antiperovskite Sc$_{3}$InC (Pm$\bar{3}$m, No. 221) by r2SCAN (remark: without LO-TO splitting) → maximum zone-center phonon frequency (no LO-TO splitting) 454 cm-1
rock-salt ZrC (Fm-3m), +1.5% biaxial strain in the (001) plane by PBEsol (remark: without LO-TO splitting) → maximum zone-center phonon frequency (no LO-TO splitting) 463 cm-1; vs lab value: unstrained ZrC (Fm-3m): zone-centre TO phonon 13 THz (zone-centre optical mode, TO and LO not distinguished)
HfWN$_{2}$ (P$\bar{6}$m2, No. 187) by PBEsol (remark: without LO-TO splitting) → maximum zone-center phonon frequency (no LO-TO splitting) 592 cm-1
LiAsCl$_{6}$ (R$\bar{3}$, No. 148) by PBEsol (remark: without LO-TO splitting) → maximum zone-center phonon frequency (no LO-TO splitting) 318 cm-1
MoPt2-type VPt2 (Immm) by PBEsol (remark: without LO-TO splitting) → maximum zone-center phonon frequency (no LO-TO splitting) 234 cm-1
MoGeSi (I4mm, No. 107) by PET-OMAD-S (machine-learned potential) (remark: without LO-TO splitting) → maximum zone-center phonon frequency (no LO-TO splitting) 346 cm-1
TaWCu$_{2}$ (Fm$\bar{3}$m, No. 225) by r2SCAN (remark: without LO-TO splitting) → maximum zone-center phonon frequency (no LO-TO splitting) 179 cm-1
AlB2-type NbB2 (P6/mmm), +1% uniaxial strain along [0001] by r2SCAN (remark: without LO-TO splitting) → maximum zone-center phonon frequency (no LO-TO splitting) 802 cm-1
full-Heusler TiNi$_{2}$Sn by PBEsol (remark: without LO-TO splitting) → maximum zone-center phonon frequency (no LO-TO splitting) 217 cm-1
SrSb (P$\bar{6}$2m, No. 189) by PBEsol (remark: without LO-TO splitting) → maximum zone-center phonon frequency (no LO-TO splitting) 139 cm-1
antifluorite Be$_{2}$C by PBEsol (remark: without LO-TO splitting) → maximum zone-center phonon frequency (no LO-TO splitting) 708 cm-1
zinc-blende LiI by LDA (remark: without LO-TO splitting) → maximum zone-center phonon frequency (no LO-TO splitting) 293 cm-1; vs lab value: LiI (Fm-3m): highest zone-centre phonon 144 cm⁻¹ (film, far-infrared transmission)
zinc-blende AlAs (F-43m), +1.6% biaxial strain in the (111) plane by PBEsol (remark: without LO-TO splitting) → maximum zone-center phonon frequency (no LO-TO splitting) 349 cm-1; vs lab value: unstrained AlAs (zinc blende, F-43m): highest zone-centre phonon 363 cm⁻¹ (Raman)
hexagonal close-packed Zr, external pressure of 4 GPa by EAM (force field) (remark: without LO-TO splitting) → maximum zone-center phonon frequency (no LO-TO splitting) 185 cm-1
MoZr$_{2}$C$_{2}$N (P3m1, No. 156) by PET-OMAD-S (machine-learned potential) (remark: without LO-TO splitting) → maximum zone-center phonon frequency (no LO-TO splitting) 626 cm-1
CsK$_{2}$Sb (Fm$\bar{3}$m, No. 225), external pressure of 4.5 GPa by PBEsol (remark: without LO-TO splitting) → maximum zone-center phonon frequency (no LO-TO splitting) 142 cm-1